Computed values

At the PBEsol level, ZnAl2SnN4 (Pm, #6) shows a hole effective mass (harmonic mean over directions) of 0.493 m_0.
At the PET-OMat-S+D3(BJ) (machine-learned potential) level, zinc-blende GaSb (F-43m) shows a cell volume per atom of 29 Å3/atom.
At the PET-OMat-S (machine-learned potential) level, AlSiGeTaO8 (I-4m2, #119) (-0.5% equibiaxial strain in (001)) shows a cell volume per atom of 10 Å3/atom.
According to GLLB-SC, PbZnSSe (R3m, #160) has a hole effective mass (harmonic mean over directions) of 0.682 m_0.
Experiment gives InN (phase not stated) a band gap of 0.7 eV (approximate, revised value). At the PBE+D3(BJ) level, InN (P6_3/mmc, #194) shows a computed band gap of 0.0 eV.
At the GFN1-xTB (tight binding) level, Ti3V2CN4 (R-3m, #166) ([11-20] axis strained uniaxially by -2.4%) shows an energy difference ΔE with respect to the unstrained lattice of 4.400 meV per atom and an axial stress under uniaxial loading (tensile positive) of -7.573 GPa.
According to r²SCAN, SrLa2Hf3O9 (P-3m1) has a computed band gap of 0.0 eV.
At the LDA level, AlB7N8 (Pmm2, #25) shows a ΔEf of -1.3 eV/atom.
At the LDA level, NbSnSe2Te2 (P2/m, #10) ((001) plane strained biaxially by -4.5%, remaining dimensions unchanged) shows a DOS within ~0.2 eV of EF of 0.407 states/eV per atom.
According to SevenNet-l3i5 (machine-learned potential), YBiIn2O6 (P-3m1, #164) (+4.5% equibiaxial strain in (0001)) has a cell volume per atom of 16 Å3/atom.
At the PBE level, ZrTiN2 (R-3m) (-3.6% uniaxial strain along [11-20], other dimensions held) shows a computed band gap of 0.0 eV.
At the r²SCAN+rVV10 level, Al2B2N3Sb (P-6m2, #187) shows a cell volume per atom of 14 Å3/atom.
According to PET-OMat-S (machine-learned potential), a free-standing 2D crystal of PbSb2Te4 has a ΔEf of -0.2 eV/atom.
At the PET-OMAD-S (machine-learned potential) level, ordered PbS0.5Se0.5 (R-3m, #166) (+2% equibiaxial strain in (11-20)) (remark: without LO-TO splitting) shows a top zone-centre optical mode of 177 cm-1.
At the PBEsol level, monoclinic HfMo2O8 (C2/c, #15) (+1% equibiaxial strain in (001)) shows a longest center-to-vertex distance in the O coordination polyhedron of 2.388 Å and a strain along the (001) plane normal of -0.704 %.
At the PET-MAD-S 1.6 (machine-learned potential) level, Ti2AuCuSi4 (P-4m2, #115) shows a lowest Γ-point phonon frequency excluding acoustic modes (imaginary reported as negative) of 73.21 cm-1.
In experiments on Sn (Fd-3m) at ambient pressure, the C11 is 69 GPa (semiconducting form). In experiments on Sn (diamond, Fd-3m) at ambient pressure, the C12 is 29 GPa. In experiments on Sn (gray tin, Fd-3m) at ambient pressure, the C44 is 36.2 GPa. In experiments on Sn (β, I41/amd) at ambient pressure, the shear modulus is 18.4 GPa (293 K) and the Young's modulus is 50 GPa (298 K). At the GFN1-xTB (tight binding) level, Sn (Fd-3m, #227) (under an applied pressure of 8 GPa) shows a G_VRH of 16.07 GPa, a Young's modulus (Voigt–Reuss–Hill average) of 45.55 GPa, an elastic modulus C11 of 102.8 GPa, an elastic modulus C12 of 85.95 GPa and an elastic modulus C44 of 24.71 GPa.
At the GFN1-xTB (tight binding) level, SnSi11 (R3, #146) (+1.5% equibiaxial strain in (0001)) shows a cell volume per atom of 23 Å3/atom.
According to PBE, Au4In7Sb (Amm2, #38) (under an applied pressure of 4 GPa) has a DOS within ~0.4 eV of EF of 0.311 states/eV per atom.
According to PET-OMat-S (machine-learned potential), VNb2TaO8 (Cmm2, #35) (-1.5% equibiaxial strain in (001)) has an energy difference ΔE with respect to the unstrained lattice of 5.154 meV per atom and an average in-plane stress (tensile positive) of -4.490 GPa.
According to PBEsol, ReRu4Ir3 (P3m1, #156) (-1% equibiaxial strain in (11-20)) has a cell volume per atom of 14 Å3/atom.
According to PBEsol, Ga2Al2AsSb3 (R3m, #160) ([0001] axis strained uniaxially by -2.25%) has an electron effective mass of 0.14 m_0.
At the MACE-MPA-0 (machine-learned potential) level, ordered W0.125Mo0.875N (P2/m, #10) ([100] axis strained uniaxially by +1%) shows a cell volume per atom of 10 Å3/atom.
At the PBEsol level, PbSnO2Se (I4mm, #107) (under an applied pressure of 6 GPa) shows a ΔV/V of -7.450 %.
According to GW (G₀W₀@PBE), ordered AlSe0.75S0.25 (P3m1, #156) has a computed min. direct gap of 3.355 eV.
According to PBE+D3(BJ), HfPtS4 (P2/m, #10) has a cell volume per atom of 20 Å3/atom.
At the MS2 level, L12 PtCu3 shows a cell volume per atom of 12 Å3/atom.
According to HSE06@PBE, CdZnSeTe (R3m, #160) has a computed band gap of 1.5 eV.
At the PBEsol level, NbWV2O8 (Imm2, #44) shows a DOS within ~0.4 eV of EF of 0.495 states/eV per atom and a spin polarization near the Fermi level of 26.40 %.
In the lab, FeCl3 (R-3) at ambient pressure shows a volume of 23.12 Å³/atom (diffraction). At the PBE level, FeCl3 (Pm-3m, #221) (under an applied pressure of 6 GPa) shows a cell volume per atom of 24 Å3/atom.
According to PBE, LaPb3 (Pm-3m, #221) has a Poisson's ratio (Hill) of 0.335, a polycrystalline longitudinal sound velocity of 2.619 km/s, a S-wave velocity of the polycrystalline material of 1.306 km/s and a Debye temperature ΘD from the average sound velocity of 138.7 K.
At the PBEsol level, In7PAs6 (R3) (+1.5% biaxial strain in the (11-20) plane) shows a length of lattice vector c of 10.65 Å, a density ρ of 5.385 g/cm3, a nearest-neighbor distance averaged over all atoms of 2.616 Å, a d_min(In–first shell) of 2.566 Å, a longest center-to-vertex distance in the In coordination polyhedron of 2.660 Å and a strain along the (11-20) plane normal of -1.158 %.